NaCuHfSe3 [#62], uniaxial [001] strain of +1.2% by PBEsol → calculated band gap 0.30 eV; vs expt.: unstrained NaCuHfSe3 (P21/m): band gap 1.3 eV (powder, diffuse reflectance)
AlBN2 [Pmn21] by LDA → calculated band gap 4.21 eV
NaLiTa2O6 [#225], P = 2.5 GPa by PBE0@PBE → calculated band gap 4.82 eV
AlBNP [P-6m2], +2% biaxial strain in the (0001) plane, other dimensions held by HSE06@PBE → calculated band gap 0.49 eV